Simulation summary

Within rVV10, NaSbOCl4 [C2/m] is found to have a G_Hill of 14.31 GPa, a Young's modulus (Voigt–Reuss–Hill average) of 36.72 GPa and a ν (Hill average) of 0.283. LiMoCl6 [R-3] was studied in DFT (PBEsol), where its formation energy per atom equals -1.11 eV per atom. Within DFT (r2SCAN), MgScRh [I4mm, tetragonal] (remark: doubtful: two programs disagree under PBEsol) is found to have a ħω_p (directional average) of 1.650 eV, a Drude plasma frequency for light polarized in the basal plane of 1.446 eV and an in-plane ρ0 × λ (⊥ c) of 87.29 10⁻¹⁶ Ω m². Within DFT (PBEsol), BaCu2GeS3Se [P1, triclinic] is found to have a minimum optical phonon frequency ω_min at the Γ point (imaginary modes negative) of 36.58 cm⁻¹. Hf2In [P63/mmc, hexagonal] was studied in DFT (r2SCAN), where its formation energy per atom equals -0.18 eV per atom. Within TM, HfV3B8 [P6/mmm, hexagonal] is found to have a formation energy per atom of -0.87 eV per atom. Within DFT (PBEsol), Ag2MgGeTe4 [I-4] is found to have a G_Hill of 13.61 GPa, a Young's modulus (Voigt–Reuss–Hill average) of 37.05 GPa, an elastic constant C11 of 55.93 GPa, an elastic constant C12 of 38.67 GPa and an elastic constant C13 of 39.10 GPa. SrAgBi [P-6m2, hexagonal] was studied in hybrid DFT (HSE06), where its minimum optical phonon frequency ω_min at the Γ point (imaginary modes negative) equals 37.89 cm⁻¹. Sb4O2S2TeSe [Cm, monoclinic] (-2% uniaxial strain along [010]) was studied in rVV10, where its minimum optical phonon frequency ω_min at the Γ point (imaginary modes negative) equals 36.87 cm⁻¹. Within BLYP, MgTi3C [Pm-3m, cubic] is found to have a computed band-gap energy of 0.00 eV. Within HISS, YSn2N3 [P-3m1, trigonal] is found to have a computed band-gap energy of 0.00 eV. ZrRhSi [Pnma, orthorhombic] was studied in DFT (r2SCAN) (remark: without LO-TO splitting), where its ω_max(Γ) equals 382 cm⁻¹. Within MACE-MPA-0 (machine-learned potential), CsIn3Br4 [Cmmm] is found to have a volume of 41.1 Å³ per atom. MoCu2 [R-3m, rhombohedral] was studied in hybrid DFT (HSE06), where its formation energy per atom equals 0.34 eV per atom. MgYSiGe2 [P3m1, trigonal] was studied in r²SCAN+SOC, where its formation energy per atom equals -0.32 eV per atom. Within DFT (PBEsol), CaLa2SnO6 [R3] is found to have a formation energy per atom of -2.89 eV per atom. Within DFT (PBEsol), Mg2ZrPt3 [P4/mmm] is found to have a bulk modulus of 136 GPa. Within DFT (LDA), Cu2GeS2Se [Imm2, orthorhombic] (+1% biaxial strain in the (001) plane) is found to have a volume of 19.0 Å³ per atom. Within hybrid DFT (HSE06), SrTa2O6 [C2/m, monoclinic] (+2.4% shear strain between [100] and [010]) is found to have a computed band-gap energy of 5.82 eV. In the lab, unstrained SrTa2O6 (orthorhombic, Pnma) shows a band gap of 4.4 eV. BaLa2Ag3 [P4/mmm, tetragonal] was studied in PET-OMat-S (machine-learned potential), where its volume equals 30.3 Å³ per atom. HgZn3Se2Te2 [R3m] (+2% uniaxial strain along [1-100]) was studied in r²SCAN+D3(BJ), where its energy difference ΔE with respect to the unstrained lattice equals 1.949 meV atom⁻¹ and its uniaxial tensile stress (negative in compression) equals 1.176 GPa. CdZn5O6 [C222, orthorhombic] was studied in DFT (r2SCAN) (remark: without LO-TO splitting), where its ω_max(Γ) equals 541 cm⁻¹. Li2CdZnSb2 [R3m] was studied in M06-SX, where its computed band-gap energy equals 1.11 eV. Within hybrid DFT (HSE06), GaAsSe3Te [P1, triclinic] is found to have a computed band-gap energy of 1.63 eV. Within DFT (PBEsol), Nb3C2 [R-3c, rhombohedral] is found to have an elastic constant C33 of 448.3 GPa, an elastic constant C44 of 147.0 GPa, a ν (Hill average) of 0.283, a polycrystalline longitudinal sound velocity of 7.609 km s⁻¹, a vt (polycrystal) of 4.183 km s⁻¹ and a Debye temperature (elastic) of 594.3 K. Within PET-MAD-S 1.6 (machine-learned potential), W3Mo5 [P4mm, tetragonal] is found to have a formation energy per atom of 0.00 eV per atom. V5RhSi2 [P-4m2, tetragonal] was studied in HISS, where its average DOS within approximately ±0.2 eV of the Fermi level equals 0.483 states/eV per atom. Within WC, Zr4Fe4AlGa [C2/m, monoclinic] is found to have an average DOS within approximately ±0.4 eV of the Fermi level of 0.932 states/eV per atom. Within DFT (PBEsol), HfTaNb [I4mm, tetragonal] is found to have an elastic constant C13 of 115.9 GPa, an elastic constant C33 of 221.2 GPa, an elastic constant C44 of 38.57 GPa, a ħω_p (directional average) of 5.802 eV, a Drude plasma frequency for light polarized in the basal plane of 6.314 eV and a ħω_p,c of 4.611 eV. HfZrMoCo [P4mm, tetragonal] (on the lattice of HfZrMoRh) was studied in DFT (PBEsol), where its magnetization M equals 0.09 μB/atom. Within hybrid DFT (HSE06), chalcostibite CuSbS2 [Pnma] (-0.8% biaxial strain in the (001) plane) (remark: without LO-TO splitting) is found to have an ω_max(Γ) of 352 cm⁻¹. Experiment gives CuSbS2 (chalcostibite, Pnma) a highest zone-centre phonon of 335 cm⁻¹ (film, Raman). LaPt4Zn [F-43m, cubic] was studied in DFT (PBEsol), where its ħω_p (directional average) equals 3.828 eV, its ρ0λ averaged over transport directions equals 19.05 10⁻¹⁶ Ω m², its ν (Hill average) equals 0.378, its polycrystalline longitudinal sound velocity equals 3.977 km s⁻¹, its vt (polycrystal) equals 1.761 km s⁻¹ and its Debye temperature (elastic) equals 225.9 K.